{"formula": "Nb2CoAlS2", "sg": "Pm", "case": "-0.5% uniaxial strain along [100]", "xc": "DFT-PBE", "lattice constant a [Å]": 5.002, "lattice constant b [Å]": 3.353, "c [Å]": 5.918, "density [g/cc]": 6.075, "average nearest-neighbor distance ⟨dNN⟩ [Å]": 2.347, "minimum first-shell distance around Nb [Å]": 2.453}
{"formula": "orthorhombic BeGeCTe", "sg": "I2_12_12_1", "case": "uniaxial strain ε = -0.8% along [100]", "xc": "DFT-r2SCAN", "lattice constant a [Å]": 4.916, "lattice constant b [Å]": 5.030, "c [Å]": 10.88, "density [g/cc]": 5.463, "average nearest-neighbor distance ⟨dNN⟩ [Å]": 2.088, "minimum first-shell distance around Te [Å]": 2.538}
{"formula": "trigonal Pt3SeS5", "sg": "P3m1", "xc": "rev-vdW-DF2", "lattice constant a [Å]": 3.616, "c [Å]": 14.75, "density [g/cc]": 8.198, "average nearest-neighbor distance ⟨dNN⟩ [Å]": 2.423, "minimum first-shell distance around Pt [Å]": 2.410, "maximum first-shell bond length around platinum [Å]": 2.495}
{"formula": "BiCoS3", "sg": "P4mm", "xc": "DFT-PBEsol", "lattice constant a [Å]": 4.061, "density [g/cc]": 6.237, "average nearest-neighbor distance ⟨dNN⟩ [Å]": 2.299, "minimum first-shell distance around Bi [Å]": 2.812, "maximum first-shell bond length around bismuth [Å]": 3.032}
{"formula": "hexagonal TaMo3S8", "sg": "P-6m2", "case": "(0001) plane strained biaxially by +1.5%", "xc": "PBE+D3(BJ)", "lattice constant a [Å]": 3.236, "c [Å]": 23.94, "density [g/cc]": 5.548, "average nearest-neighbor distance ⟨dNN⟩ [Å]": 2.427, "minimum first-shell distance around Mo [Å]": 2.418, "maximum first-shell bond length around molybdenum [Å]": 2.419}
{"formula": "AlB2-type hafnium diboride", "sg": "P6/mmm", "xc": "DFT-PBEsol", "lattice constant a [Å]": 3.126, "c [Å]": 3.449, "density [g/cc]": 11.38, "average nearest-neighbor distance ⟨dNN⟩ [Å]": 2.035, "minimum first-shell distance around B [Å]": 1.805, "maximum first-shell bond length around boron [Å]": 1.805, "expt.": "a = 3.14, c = 3.47 Å (C32), density = 11.19 g/cm³ (hexagonal, theoretical density)"}
{"formula": "monoclinic ScInS2Se", "sg": "P2/m", "xc": "DFT-PBEsol", "lattice constant a [Å]": 3.848, "lattice constant b [Å]": 3.664, "c [Å]": 8.124, "density [g/cc]": 4.475, "average nearest-neighbor distance ⟨dNN⟩ [Å]": 2.559, "conventional unit-cell parameter β [degrees]": 101.1}
{"formula": "Fe7Pd", "sg": "Cmmm", "case": "+2% uniaxial strain along [100]", "xc": "DFT-PBE", "lattice constant a [Å]": 2.964, "lattice constant b [Å]": 4.133, "c [Å]": 16.10, "density [g/cc]": 8.373, "average nearest-neighbor distance ⟨dNN⟩ [Å]": 2.465, "minimum first-shell distance around Pd [Å]": 2.543}
{"formula": "Mn3TeO6", "sg": "R-3", "case": "-2% biaxial strain in the (0001) plane", "xc": "DFT-PBE", "remark": "not the ground state", "lattice constant a [Å]": 8.760, "c [Å]": 11.09, "density [g/cc]": 5.253, "average nearest-neighbor distance ⟨dNN⟩ [Å]": 2.005, "minimum first-shell distance around O [Å]": 1.963, "maximum first-shell bond length around oxygen [Å]": 2.235, "expt.": "unstrained Mn3TeO6 (Mg3TeO6 type, R-3): density = 5.31 g/cm³ (X-ray density); unstrained Mn3TeO6 (R-3): a = 8.867, c = 10.673 Å (293 K, diffraction)"}
{"formula": "W2MoReS8", "sg": "Pmm2", "case": "+0.75% uniaxial strain along [100]", "xc": "PBE+D3(BJ)", "lattice constant a [Å]": 3.162, "lattice constant b [Å]": 12.09, "c [Å]": 5.453, "density [g/cc]": 7.221, "average nearest-neighbor distance ⟨dNN⟩ [Å]": 2.396, "minimum first-shell distance around Re [Å]": 2.365}
{"formula": "tetragonal TiTaO4", "sg": "P-4m2", "xc": "DFT-PBEsol", "lattice constant a [Å]": 3.455, "c [Å]": 5.051, "density [g/cc]": 8.065, "average nearest-neighbor distance ⟨dNN⟩ [Å]": 1.972}
{"formula": "hexagonal PtNiGe", "sg": "P6_3/mmc", "xc": "DFT-PBEsol", "lattice constant a [Å]": 4.086, "c [Å]": 5.484, "density [g/cc]": 13.67, "average nearest-neighbor distance ⟨dNN⟩ [Å]": 2.482}